Simulation summary

When orthorhombic Ca$_{3}$PbSe$_{4}$ (#47) is calculated with DFT (PBEsol), the calculated band-gap energy is 1.75 eV.

We ran HSE06@PBE on trigonal In$_{5}$AlP$_{4}$As$_{2}$ (#156) ((0001) in-plane biaxial strain of -3%, no out-of-plane cell relaxation) and found that its calculated band-gap energy is 1.29 eV.

We ran DFT (PBE) on WTi3Se2Te6 (P3m1) and found that its calculated band-gap energy is 0.00 eV.

When cuprite Cu$_{2}$O is calculated with DFT (PBEsol), the calculated band-gap energy is 0.55 eV. In the lab, it shows a band gap of 2.1 eV (direct).

When MnCo (P-6m2) is calculated with DFT (PBE), the calculated band-gap energy is 0.00 eV.

We ran DFT (PBE) on trigonal TiMoC (#157) (same cell size and shape as HfMoC) and found that its calculated band-gap energy is 0.00 eV.

When monoclinic ordered TiSi$_{0.5}$Ge$_{0.5}$ (#12) (-2.4% (001) biaxial strain) is calculated with DFT (PBEsol), the calculated band-gap energy is 0.00 eV.

We ran DFT (r2SCAN) on rhombohedral ordered Mg$_{0.25}$Zn$_{0.75}$O (#160) (-1.5% (10$\bar{1}$0) biaxial strain) and found that its calculated band-gap energy is 1.47 eV. In experiments on Mg0.25Zn0.75O (alloy, P63mc), the band gap is 3.83 eV (film, optical absorption).

We ran DFT (PBEsol) on tetragonal NiAl$_{4}$ (#139) and found that its calculated band-gap energy is 0.00 eV.

We ran PBE0@PBE on trigonal ordered CdS$_{0.5}$Se$_{0.5}$ (#156) and found that its calculated band-gap energy is 2.33 eV.

We ran DFT (PBE) on hexagonal TiSSe (#187) and found that its calculated band-gap energy is 0.00 eV.

We ran DFT (r2SCAN) on Heusler FeCo$_{2}$Si and found that its calculated band-gap energy is 0.00 eV.